Computed values

Q: What does PBE give for YbBi2O4Cl [P4/mmm]?
A: The mass per unit volume is 8.308 g/cm3, the nearest-neighbor distance averaged over all atoms is 2.392 Å, the lattice parameter along the a axis is 3.899 Å, the lattice constant c is 9.076 Å and the mean Yb-site bond distance (CN = 8) is 2.398 Å.
Experiment gives it a = 3.827, c = 8.856 Å.

Q: What does GFN1-xTB (tight binding) give for AsB7N6 [I-4m2]?
A: The density of states within about 0.4 eV of the Fermi energy is 0.116 states/eV per atom.

Q: What does PBE+D3(BJ) give for BiSbSe3 [R3m] (+1% biaxial strain in the (0001) plane) (remark: without LO-TO splitting)?
A: The highest Γ-point phonon frequency is 189 cm-1.

Q: What does r²SCAN give for C3MoN3Nb5 [P3m1]?
A: The cell volume per atom is 10.8 A^3/atom.

Task: estimate the PBE result for Co4FeS8Zn [F-43m].
Answer: density of states within about 0.4 eV of the Fermi energy 0.467 states/eV per atom, spin polarization near EF -37.38 % and largest atomic spin magnetic moment 2.805 μ_B

Task: estimate the PBEsol result for Cl6CsRbZr [F-43m].
Answer: mass per unit volume 3.235 g/cm3, nearest-neighbor distance averaged over all atoms 2.718 Å, lattice parameter along the a axis 10.24 Å and mean Zr-site bond distance (CN = 6) 2.460 Å

Q: What does PBE0 give for W3MoSe6Te2 [Pmm2] (+5.4% shear strain between [010] and [001])?
A: The calculated smallest valence-to-conduction band gap at the same k-point is 2.131 eV.

Q: What does PBE+D3(BJ) give for BiSb3Te6 [R3m] (+0.75% biaxial strain in the (0001) plane)?
A: The strain energy is 0.769 meV atom⁻¹ and the average in-plane normal stress (+ tensile, − compressive) is 0.501 GPa.

Task: estimate the revPBE+D3(BJ) result for BiTeCl [P63mc] (-1% biaxial strain in the (0001) plane) (remark: without LO-TO splitting).
Answer: highest Γ-point phonon frequency 209 cm-1

Q: What does WC give for Mo2RuSi6 [P-3m1] (at 1.5 GPa)?
A: The density of states within about 0.2 eV of the Fermi energy is 0.543 states/eV per atom.

Task: estimate the LDA result for BaSrTi2S6 [P-6m2] (remark: doubtful).
Answer: density of states within about 0.2 eV of the Fermi energy 0.234 states/eV per atom

Task: estimate the SevenNet-l3i5 (machine-learned potential) result for Co8Mo2NbTi [P3m1] (remark: without LO-TO splitting).
Answer: highest Γ-point phonon frequency 387 cm-1